Computed values

Measurements on Mg (P63/mmc) at ambient pressure find a shear modulus of 17 GPa (298 K, annealed). Measurements on Mg (hcp, P63/mmc) at ambient pressure find a Young's modulus of 44 GPa, a C11 of 59.7 GPa (single crystal, 298 K), a C12 of 25.61 GPa (single crystal, 300 K) and a C13 of 21.8 GPa.
Q: What does DFT (PBEsol) give for hcp magnesium metal in P6₃/mmc, No. 194 (at 1 GPa)?
A: The Fermi-surface average of v_F is 10.32 10⁵ m/s, the arithmetic mean of the Voigt and Reuss shear moduli is 21.77 GPa, the Young's modulus (Voigt–Reuss–Hill average) is 55.69 GPa, the elastic stiffness constant C11 is 72.96 GPa, the elastic stiffness constant C12 is 31.41 GPa and the elastic stiffness constant C13 is 23.11 GPa.

Q: What does DFT (r2SCAN) give for B2 PdCu?
A: The Fermi-surface average of v_F is 4.071 10⁵ m/s, the direction-averaged ω_p is 5.977 eV and the directionally averaged resistivity–mean free path product is 9.816 10⁻¹⁶ Ω m².

Task: estimate the DFT (r2SCAN) result for L12 TiPd₃ (uniaxial strain ∥ [001]: +0.8%).
Answer: Fermi-surface average of v_F 2.675 10⁵ m/s, direction-averaged ω_p 2.675 eV, bare in-plane plasma frequency ω_p,ab 2.660 eV, c-axis Drude plasma frequency 2.704 eV, directionally averaged resistivity–mean free path product 30.98 10⁻¹⁶ Ω m² and basal-plane resistivity scaling figure of merit (ρ_0λ) 31.07 10⁻¹⁶ Ω m²

Task: estimate the DFT (PBE) result for AuCu3-type YIn₃ (-4.5% (001) biaxial strain, out-of-plane dimension fixed) (remark: doubtful).
Answer: Fermi-surface average of v_F 6.743 10⁵ m/s

Q: What does rSCAN give for AuCu3-type ScGa₃ (remark: doubtful)?
A: The Fermi-surface average of v_F is 6.365 10⁵ m/s.

Q: What does DFT (PBEsol) give for D022 vanadium trialuminide (uniaxial strain ∥ [110]: +3%)?
A: The Fermi-surface average of v_F is 2.065 10⁵ m/s, the energy relative to the unstrained structure is 11.11 meV per atom and the uniaxial normal stress (compression negative) is 7.890 GPa.

Q: What does DFT (r2SCAN) give for hexagonal TiGe in P6₃/mmc, No. 194 (remark: doubtful)?
A: The Fermi-surface average of v_F is 2.903 10⁵ m/s.

Task: estimate the revPBE result for tetragonal titanium dihydride (remark: doubtful).
Answer: Fermi-surface average of v_F 2.435 10⁵ m/s

Task: estimate the DFT (PBEsol) result for hexagonal LiIr in P-6m2, No. 187 (remark: doubtful).
Answer: Fermi-surface average of v_F 4.892 10⁵ m/s

Task: estimate the WC result for L12 scandium trialuminide (using the ScGa₃ cell parameters) (remark: doubtful).
Answer: Fermi-surface average of v_F 7.352 10⁵ m/s

Q: What does optB88-vdW give for CrB-type yttrium monosilicide in Cmcm, No. 63 (remark: doubtful)?
A: The Fermi-surface average of v_F is 4.340 10⁵ m/s.

Task: estimate the r2SCAN+D3(BJ) result for cubic LaPb₃ in Pm-3m, No. 221 (remark: doubtful).
Answer: Fermi-surface average of v_F 5.528 10⁵ m/s

Task: estimate the WC result for NiZn3 in P4/mmm (on the lattice of NiCu3) (remark: doubtful).
Answer: Fermi-surface average of v_F 6.743 10⁵ m/s

As measured, ReO3 (Pm-3m) has a plasma energy of 5.5 eV (by Drude analysis of optical data, on a bulk sample).
Task: estimate the DFT (PBEsol) result for cubic rhenium trioxide.
Answer: Fermi-surface average of v_F 8.729 10⁵ m/s, direction-averaged ω_p 5.845 eV and directionally averaged resistivity–mean free path product 12.85 10⁻¹⁶ Ω m²

Task: estimate the DFT (r2SCAN) result for hexagonal close-packed lanthanum (remark: doubtful).
Answer: Fermi-surface average of v_F 3.058 10⁵ m/s

Q: What does r2SCAN+SOC give for rhombohedral AsAlNSb in R3m, No. 160 (using the InAlNSb cell parameters) (remark: doubtful)?
A: The Fermi-surface average of v_F is 5.717 10⁵ m/s.